Gd8Lu4Al17Si3O45N3 (space group P1), site: Gd1 by an estimate of Ce³⁺'s light (PBEsol ΔSCF and a learned potential's force constants, scaled to measurement) => estimated E$_{em}$ (Ce³⁺, 5d→4f) 1.80 eV
CsBaH$_3$ (space group Pnma) by HSE => calculated minimum direct energy gap 3.22 eV
Ba2Sr6AlV3O16 (space group P-1) by r2SCAN+U => shear modulus 69 GPa, Young's modulus of elasticity 174 GPa
Y$_2$Bi$_{12}$InIrO$_{24}$ (space group R$\bar{3}$) by HSE => bandgap calculated with spin–orbit coupling (SOC) 1.64 eV
V$_5$Ag (space group P4/nmm) by r²SCAN => crystallographic density D$_x$ 6.99 g cm⁻³, E$_{coh}$ 4.33 eV atom⁻¹, DOS at the Fermi level 1.044 per eV per atom
RhBi$_2$ (space group P2$_1$/c) by r2SCAN+rVV10 => enthalpy of formation -0.2 eV atom⁻¹
Ta$_3$Se (space group P4$_2$/nbc) by r2SCAN+rVV10 => average volume per atom 17 Å^3/atom
Nd$_4$SnBiON (space group Pmn2$_1$), (120) facet by r²SCAN (remark: on (120), with the saddle 0.38 eV below the gas) => r²SCAN barrier height E$_b$ for dissociative chemisorption of gaseous NH$_3$ 0.00 eV
NiGa$_3$ (space group P$\bar{3}$m1), (0001) facet, NM calculation by r²SCAN => surface energy per unit area 1.2 J/m2
BaIrGe$_3$ (space group P4/nmm), neutral Ba vacancy (V$_{\mathrm{Ba}}$), Ba-rich limit by r²SCAN => E$_{form}$ 3.6 eV
AgCuZnSiS$_4$ (space group P2$_1$/c), (101) facet by r²SCAN => surface energy per unit area 0.4 J/m2
Nd$_2$Ni$_8$B$_2$H (space group Cmm2) by r²SCAN => average volume per atom 12 Å^3/atom
GeTeSe (space group I2$_1$2$_1$2$_1$) by r2SCAN+rVV10 => shear modulus 12 GPa, Young's modulus of elasticity 31 GPa
Zn$_8$In$_3$Ga$_5$O$_{20}$ (space group P1) by r²SCAN => crystallographic density D$_x$ 6.12 g cm⁻³, E$_{compound}$ − E$_{competing}$ phases 27 meV/atom, E$_{coh}$ 4.34 eV atom⁻¹
Hf5Sb4 (space group P63/mcm), (10-11) surface by r²SCAN => E$_{vac}$ − E$_F$ 3.9 eV
LaRuSi$_3$ (space group I4mm) by r²SCAN => net magnetic moment μ 0.0 μ_B/atom